- TaSn(210) slab (No. 198): r2SCAN WF 4.4 eV
- Hf6C5S (No. 12): r2SCAN magnetic moment 0.0 μB/atom
- ScTiGe4(013) slab (No. 38): r2SCAN+rVV10 surface energy σ 1.4 J m⁻²
- Cu3SbS3 (No. 19): r2SCAN high-frequency dielectric constant ε_∞ (r2SCAN) 9.70
- La2TiN3 (No. 71): r2SCAN formation enthalpy -1.6 eV per atom
- Zr6Rh7Ga16 (No. 225): PBEsol volume per atom 16 Å3/atom
- PrPd2Cu3 (Imm2), (121) surface: r2SCAN surface energy σ 1.4 J m⁻²
- SrPd5 (P6/mmm), (20-21) surface: r2SCAN surface energy σ 1.4 J m⁻²
- Ni2Ta9S6 (P-62m): r2SCAN shear modulus G 66 GPa, Young's modulus 172 GPa
- TaNiB2 (No. 62): r2SCAN+rVV10 shear modulus G 201 GPa, Young's modulus 496 GPa
- Li3CuO3(001) slab (No. 136): r2SCAN+rVV10 surface energy σ 0.9 J m⁻²
- ordered Sc4.5In1.5N(10-10) slab (No. 164): r2SCAN+rVV10 surface energy σ 1.6 J m⁻²
- Zn3Ta2O8 (C2/c): r2SCAN formation enthalpy -2.4 eV per atom
- CuCdVO4 (Cmcm): r2SCAN+rVV10 magnetic moment 0.0 μB/atom
- ordered Ga0.2Al0.8Sb (No. 44): RPBE carbon adsorption energy calculated with the RPBE functional 3.78 eV
- Zr2NiGa8 (No. 123): r2SCAN volume per atom 16 Å3/atom
- Cd4BeTe5 (R3m): HSE06 calculated smallest valence-to-conduction band separation at the same k-point 1.78 eV, calculated E_g (with SOC) 1.48 eV
- Ca2ZnN2 (No. 139): r2SCAN magnetic moment 0.0 μB/atom
- Sr2P2Se6 (No. 14): HSE06 calculated smallest valence-to-conduction band separation at the same k-point 3.18 eV, calculated E_g (with SOC) 3.16 eV
- MgAgAs-type PrNiBi: r2SCAN volume per atom 24 Å3/atom
- Li2BaAu3(110) slab (No. 63): r2SCAN+rVV10 surface energy σ 0.7 J m⁻²
- La3Cr2N6 (No. 139): r2SCAN magnetic moment 0.0 μB/atom
- Li3TaO4 (No. 13): r2SCAN calculated band gap 5.1 eV [experiment: Li3TaO4 (alloy, Fm-3m): band gap 4.65 eV]
- La32PN31 (No. 221): r2SCAN formation enthalpy -1.5 eV per atom